kesterite-type Cu2ZnGeS4, -2% uniaxial strain parallel to [110] | DFT-HSE06 | onset of strong absorption (10 per μm): 2.666 eV | reflectance at 589 nm: 25.66 % | refractive index at 589 nm: 3.047 | extinction coefficient at 589 nm: 0.122 | refractive index at 193 nm: 2.529 | extinction coefficient at 193 nm: 1.333 [observed: unstrained Cu2ZnGeS4 (I-4): refractive index 2.65 (at 886 nm, variable-angle spectroscopic ellipsometry)]